Calculated properties

[PBE] tetragonal ThMnCuSi₂ in P4₂/mmc: cell volume per atom = 16.8 Å3/atom
[optB86b-vdW] monoclinic TlAgS in C2/m: density ρ = 7.59 g cm⁻³
[HSEsol] monoclinic CdZn₃Te₄ in Pm: computed VBM–CBM gap = 1.92 eV
[PBE] hexagonal CeRhIn in P-62m: density ρ = 8.93 g cm⁻³, energy relative to competing phases = -18 meV per atom, cohesive energy per atom = 4.83 eV atom⁻¹, electronic density of states at the Fermi level N(EF) = 1.61 per eV per atom
[r2SCAN] rhombohedral Li₂NiCu₃ in R-3m: density ρ = 5.62 g cm⁻³, cohesive energy per atom = 3.26 eV atom⁻¹, electronic density of states at the Fermi level N(EF) = 0.337 per eV per atom
[r2SCAN+U] MnSeO3 in P21/c: highest magnetic moment on any atom = 4.19 Bohr magnetons, volume magnetization μ0M = 0.00 T, energy advantage of parallel spin alignment over the best alternative arrangement = -9 meV per magnetic atom [lab value: MnSeO3 (Pnma): ordered moment = 4.64 μB (for Mn, 2.6 K, neutron powder diffraction)]
[r2SCAN] Li2SiTeO6 in R3: ε∞ (r2SCAN) = 3.20
[r2SCAN] trigonal praseodymium oxyselenide (Pr₂O₂Se) in P-3m1 (remark: 4f moments left out): net spin moment = 0.00 μB/atom
[HSE06] BiIrS in Pca21: computed VBM–CBM gap = 1.20 eV
[PBE] monoclinic Li₇N₂F in C2/c: density ρ = 1.44 g cm⁻³, energy relative to competing phases = 86 meV per atom, cohesive energy per atom = 3.10 eV atom⁻¹
[r2SCAN] monoclinic Na₂TiTaO₅F in Pc: bulk elastic modulus = 122 GPa
[HSE06] orthorhombic AgAuIn₂Te₄ in Pbam: computed VBM–CBM gap = 1.03 eV